Computed values

Task: estimate the DFT-PBE result for AgCuAs2S2 [Pmn21].
Answer: computed band gap Eg 0.0 eV

Task: estimate the DFT-PBEsol result for ordered Sn0.4Ge0.3Si0.3 [Imm2].
Answer: formation energy 0.1 eV per atom

Task: estimate the SevenNet-0 (machine-learned potential) result for Ni2InSb [Pmn21] (applied [001]–[010] shear of +1.8%).
Answer: energy difference ΔE with respect to the unstrained lattice 0.364 meV per atom and stress in shear 0.393 GPa

Experiment gives unstrained MgS (Fm-3m) a volume of 17.61 Å³/atom (diffraction).
Task: estimate the DFT-PBE result for MgS [P3m1] (+1% biaxial strain in the (0001) plane).
Answer: cell volume per atom 23 Å³ per atom

Q: What does GFN1-xTB (tight binding) give for TaWMo2S8 [Imm2] (+2.4% biaxial strain in the (010) plane)?
A: The density of states within about 0.4 eV of the Fermi energy is 0.298 states/eV per atom.

Task: estimate the MACE-MPA-0 (machine-learned potential) result for Na5Sr2As3 [I4/mmm] (remark: without LO-TO splitting).
Answer: highest-frequency Γ mode without LO–TO splitting 184 1/cm

Q: What does DFT-PBE give for Sm2NiB2C2 [Ibam]?
A: The formation energy is -0.3 eV per atom.

Task: estimate the DFT (LDA) result for CdSn3Cu2O6 [P4mm].
Answer: net magnetic moment μ 0.0 Bohr magnetons per atom

Task: estimate the DFT-PBE result for a two-dimensional structure of HfSnSe2Te2 (isotropic in-plane strain of +2.4%).
Answer: energy difference ΔE with respect to the unstrained lattice 9.535 meV per atom and average in-plane stress (tensile positive) 1.372 N/m

Experiment gives SiC (3C, F-43m) a smallest direct gap of 6.0 eV (298 K).
Q: What does DFT-PBEsol give for SiC [P3m1]?
A: The computed direct gap Eg,dir is 2.148 eV.

Q: What does WC give for VHf2NbO8 [Cmm2]?
A: The net magnetic moment μ is 0.2 Bohr magnetons per atom.

Q: What does DFT-PBE give for Lu2MnFe3 [P3m1]?
A: The net magnetic moment μ is 0.0 Bohr magnetons per atom.